monoclinic Ir2Li6O7 (space group C2/m, monoclinic)
functional: r2SCAN
formation energy per atom: -1.57 eV per atom

BaAgSb (space group I41md)
functional: r²SCAN+rVV10
net spin moment: 0.00 Bohr magnetons per atom

tetragonal NbTiHf2Ge2 (space group P-4m2, tetragonal)
functional: r2SCAN
shear modulus μ: 71 GPa
elastic modulus: 184 GPa

monoclinic Ag2Sr2O3 (space group C2/m, monoclinic)
functional: r2SCAN
cell volume per atom: 17.5 Å³ per atom

In(OH)3 (space group R-3)
functional: r²SCAN+rVV10
mass density: 4.40 g cm⁻³
decomposition energy (negative if stable): -23 meV per atom
cohesion energy: 4.01 eV per atom
experiment: In(OH)3 (Im-3): density = 4.4 g/cm³

cubic Zn4B6O13 (space group I-43m, cubic)
functional: HSE06
HSE06 bulk modulus: 200 GPa
G_HSE06: 99 GPa
HSE06 Young's modulus: 254 GPa
experiment: bulk modulus = 196 GPa (from ultrasonic elastic constants)

Mn4Ni3Cu8Au (space group P4/mmm), double counting: fixed, kelvin: 600
functional: r²SCAN+DMFT at 600 K with a fixed double counting
magnetic-ion PDOS normalized to the total DOS at the poorer DMFT gap edge (0 when the gap is absent or determined by a wide band): 0.00 %

monoclinic TiNi2BaO6 (space group Cm, monoclinic)
functional: r²SCAN+U
decomposition energy (negative if stable): 37 meV per atom

rhombohedral RuCo3La2 (space group R-3m, rhombohedral), treated as non-magnetic
functional: r2SCAN
cell volume per atom: 16.5 Å³ per atom

orthorhombic Sr4SiSe2 (space group Amm2, orthorhombic)
functional: r2SCAN
net spin moment: 0.00 Bohr magnetons per atom

Co3Si (space group Fm-3m), (331) surface
functional: r2SCAN
surface energy: 2.28 J m⁻²

PtVSbS6 (space group P-1)
functional: r²SCAN+rVV10
formation energy per atom: -0.59 eV per atom

Cu2Se3 (space group Pnnm)
functional: r²SCAN+rVV10
net spin moment: 0.00 Bohr magnetons per atom

orthorhombic Al2Ta2Zr2HfSi (001) (space group Cmcm, orthorhombic)
functional: r2SCAN
surface energy: 2.40 J m⁻²

CdTh5Te4 (space group P4/mmm)
functional: HSE06
calculated band gap: 0.00 eV

tetragonal CuO (space group P4_2/mmc, tetragonal)
functional: r2SCAN
shear modulus μ: 29 GPa
elastic modulus: 83 GPa
experiment: CuO (C2/c): shear modulus = 47 GPa (polycrystal, measured elastic data extrapolated to full density), Young's modulus = 125 GPa (polycrystal, measured elastic data extrapolated to full density)

rhombohedral Mn5O8 (space group R-3, rhombohedral)
functional: HSE06
calculated band gap: 2.24 eV

hexagonal Be3Ba2Cs3F13 (space group P6_3/m, hexagonal)
functional: r2SCAN
net spin moment: 0.00 Bohr magnetons per atom

tetragonal Ti3SiO8 (space group P-42_1m, tetragonal)
functional: r²SCAN+U
bulk modulus B_0: 246 GPa

Er(OH)Se (space group P3m1)
functional: r²SCAN+rVV10
formation energy per atom: -2.17 eV per atom

monoclinic SnRhNa2O6 (space group P2_1/c, monoclinic)
functional: HSE06
calculated band gap: 1.20 eV

orthorhombic MoZn2YO6 (space group Pca2_1, orthorhombic)
functional: r2SCAN
Fermi-level density of states: 0.11 per eV per atom

CuIrO3 (space group P2/m)
functional: r2SCAN
formation energy per atom: -0.82 eV per atom

rhombohedral RuHfScNi3Ba6O18 (space group R3m, rhombohedral), transition: Néel
functional: HSE06 fit to orders
HSE06 Weiss constant from a fit to ordered spin states: -97 K